{"compound": "CH6N2", "space_group": "No. 14", "method": "r2SCAN+rVV10", "conduction-band effective mass [m₀]": 1.20}
{"compound": "SrMgZrPt2", "space_group": "No. 119", "method": "r2SCAN", "4d-projected electron count per Zr site in the occupied bands": 3.2, "E_F-referenced center of mass of the occupied Zr 4d partial DOS [eV]": -2.64, "5d-projected electron count per Pt site in the occupied bands": 9.2, "E_F-referenced center of mass of the occupied Pt 5d partial DOS [eV]": -3.75}
{"compound": "Ba2PdPt3In4", "space_group": "No. 115", "method": "r2SCAN", "σ_abs/V for a small spherical nanoparticle in water at λ = 400–700 nm [μm²/μm³]": 28, "σ_abs/V for a small spherical nanoparticle in water at λ = 700–1350 nm [μm²/μm³]": 5.6}
{"compound": "SrPd2P2", "space_group": "No. 139", "method": "r2SCAN", "V_zz at the Sr nucleus [×10²¹ V/m²]": -1.01, "η of the EFG at Sr": 0.00, "Sr quadrupolar coupling constant C_Q (absolute value) [MHz]": 7.45, "max. NQR freq. (Sr) [MHz]": 1.24, "V_zz at the P nucleus [×10²¹ V/m²]": 5.23, "η of the EFG at P": 0.00}
{"compound": "Y12Fe6Al", "space_group": "Im-3", "method": "r2SCAN", "yttrium site moment [μB]": -0.14, "iron site moment [μB]": 2.27, "aluminum site moment [μB]": 0.03}
{"compound": "Ti4Mo3Rh", "space_group": "No. 47", "method": "r2SCAN", "avg. Bader charge (Ti) [e]": 1.17, "avg. Bader charge (Mo) [e]": -1.02, "avg. Bader charge (Rh) [e]": -1.63}
{"compound": "Rh2CuAl4", "space_group": "No. 123", "method": "r2SCAN", "σ_abs/V for a small spherical nanoparticle in water at λ = 400–700 nm [μm²/μm³]": 31, "σ_abs/V for a small spherical nanoparticle in water at λ = 700–1350 nm [μm²/μm³]": 2.0}
{"compound": "Na2CuHgF6", "space_group": "P21/c", "method": "r2SCAN+U", "calculated E_gap [eV]": 2.84}
{"compound": "C7H9NOS", "space_group": "P21/c", "method": "r2SCAN+rVV10", "2p-projected electron count per N site in the occupied bands": 4.2, "occupied N 2p band centre relative to the VBM [eV]": -4.47, "3p-projected electron count per S site in the occupied bands": 2.6, "occupied S 3p band centre relative to the VBM [eV]": -4.72}
{"compound": "VAl", "space_group": "Cmmm", "method": "r2SCAN", "remark": "With all its spins parallel, the crystal lies 58 meV per spin above this order in r2SCAN, which is far less than in the model. So its spins don't follow the model, and none of these values can be relied on", "average vanadium spin moment with its induced spin polarisation included [μB]": 1.6}
{"compound": "Hf3Se2", "space_group": "No. 139", "method": "r2SCAN+rVV10", "ω_p [eV]": 3.60, "root-mean-square Fermi velocity [×10⁵ m/s]": 5.89, "ρ_0 × λ [×10⁻¹⁶ Ω m²]": 23.0, "lowest free-carrier plasma energy [eV]": 1.42, "largest principal plasma frequency [eV]": 4.29, "product of bulk resistivity and mean free path (ρ_0λ) along the optimal axis [×10⁻¹⁶ Ω m²]": 16.3}
{"compound": "Na3Cd2IrO6", "space_group": "C2/m", "method": "r2SCAN", "bulk modulus B [GPa]": 93}
{"compound": "Tl2VCl6", "space_group": "No. 139", "method": "r2SCAN+U+rVV10", "net spin moment [μB per atom]": 0.11}
{"compound": "SrIn4Ge2", "space_group": "Cmmm", "method": "r2SCAN", "Ge–Ge nearest-neighbor distance [Å]": 2.47, "d_NN(In–Ge) [Å]": 2.97, "d_NN(Sr–Ge) [Å]": 3.43}
{"compound": "ScAsO3", "space_group": "No. 160", "method": "r2SCAN", "G-modulus [GPa]": 32.6, "elastic modulus (E) [GPa]": 87.6, "Poisson's ratio ν": 0.34, "theoretical density [g/cm³]": 3.84, "hydrostatic bulk modulus [GPa]": 84.4, "universal anisotropy factor A_U": 0.79}
{"compound": "HfTiInC", "space_group": "P63mc", "method": "r2SCAN", "ω_p [eV]": 3.78, "root-mean-square Fermi velocity [×10⁵ m/s]": 5.90, "ρ_0 × λ [×10⁻¹⁶ Ω m²]": 20.6, "lowest free-carrier plasma energy [eV]": 1.74, "largest principal plasma frequency [eV]": 4.47, "product of bulk resistivity and mean free path (ρ_0λ) along the optimal axis [×10⁻¹⁶ Ω m²]": 15.1}
{"compound": "Pd4BBi", "space_group": "No. 15", "method": "r2SCAN", "ΔE_f [eV atom⁻¹]": -0.25}
{"compound": "CaBi2O4", "space_group": "No. 43", "method": "r2SCAN shifted to the HSE06 gap + SOC", "calculated onset–gap separation (E_onset − E_gap) [eV]": 0.30, "absorption threshold for vertical transitions at α = 10 μm⁻¹ [eV]": 2.75, "α at 589 nm (direct transitions only) [per μm]": 2.8, "maximum theoretical PV efficiency for a 0.5-micrometer-thick absorber (direct absorption only) [%]": 20.1}
{"compound": "NdB2C2", "space_group": "P4/mbm", "method": "r2SCAN", "resistivity–mean free path product along the worst axis [×10⁻¹⁶ Ω m²]": 15.6}
{"compound": "Ba2SrNp3N8", "space_group": "No. 160", "method": "r2SCAN shifted to the HSE06 gap", "ordinary index n_o at 589 nm (E ⊥ c)": 3.40, "refractive index along the c axis at 589 nm": 2.60}
{"compound": "AuIn2S", "space_group": "No. 166", "method": "r2SCAN", "resistivity–mean free path product along the worst axis [×10⁻¹⁶ Ω m²]": 17.8}
{"compound": "KHgBe2F8", "space_group": "No. 12", "method": "r2SCAN", "energy above the ground-state hull [meV per atom]": 78, "cohesive energy per atom [eV atom⁻¹]": 3.97, "theoretical density [g/cm³]": 3.95, "ΔH_f (incl. SOC) [eV atom⁻¹]": -2.645}
{"compound": "Sc3RhIn3Si2", "space_group": "No. 189", "method": "r2SCAN", "ω_p [eV]": 2.81, "root-mean-square Fermi velocity [×10⁵ m/s]": 4.41, "ρ_0 × λ [×10⁻¹⁶ Ω m²]": 28.6, "lowest free-carrier plasma energy [eV]": 2.77, "largest principal plasma frequency [eV]": 2.87, "product of bulk resistivity and mean free path (ρ_0λ) along the optimal axis [×10⁻¹⁶ Ω m²]": 23.9}
{"compound": "Na2PbThSe4", "space_group": "No. 10", "method": "r2SCAN+rVV10 shifted to the HSE06 gap", "calculated onset–gap separation (E_onset − E_gap) [eV]": 0.97, "absorption threshold for vertical transitions at α = 10 μm⁻¹ [eV]": 3.31, "α at 589 nm (direct transitions only) [per μm]": 0.00, "maximum theoretical PV efficiency for a 0.5-micrometer-thick absorber (direct absorption only) [%]": 4.8}
{"compound": "SrRu2Ge2B", "space_group": "No. 123", "method": "r2SCAN", "ΔE_f [eV atom⁻¹]": -0.47}
{"compound": "Y2Fe3", "space_group": "No. 64", "method": "HSE06", "calculated E_gap [eV]": 0.00}
{"compound": "LaRhSn", "space_group": "No. 189", "system": "119Sn Mössbauer spectrum", "method": "r2SCAN", "tin isomer shift referenced to SnO2 or CaSnO3 [mm/s]": 1.81, "Sn quadrupole splitting [mm/s]": 0.81, "V_zz at the Sn nucleus [×10²¹ V/m²]": -8.88, "η of the EFG at Sn": 0.80}
{"compound": "Sr5SnS6", "space_group": "No. 12", "method": "r2SCAN+rVV10", "elastic tensor component C44 [GPa]": 44.6, "elastic tensor component C55 [GPa]": 44.6, "elastic tensor component C66 [GPa]": 34.2, "elastic tensor component C15 [GPa]": -14.5, "elastic tensor component C25 [GPa]": 14.5, "elastic tensor component C35 [GPa]": 0.0}
{"compound": "Na3Sc3GeO8", "space_group": "No. 166", "method": "r2SCAN", "calculated E_gap [eV]": 3.50}
{"compound": "Sc2NiAu", "space_group": "No. 225", "method": "r2SCAN", "ω_p [eV]": 6.14, "root-mean-square Fermi velocity [×10⁵ m/s]": 6.03, "ρ_0 × λ [×10⁻¹⁶ Ω m²]": 8.18}
{"compound": "AuZn", "space_group": "No. 141", "method": "r2SCAN", "bulk modulus B [GPa]": 137, "experiment": "AuZn (Pm-3m): bulk modulus 131.5 GPa (single crystal, from measured elastic constants)"}
{"compound": "HfNi4Rh", "space_group": "No. 216", "method": "r2SCAN", "hafnium site moment [μB]": -0.13, "nickel site moment [μB]": 0.47, "rhodium site moment [μB]": 0.45}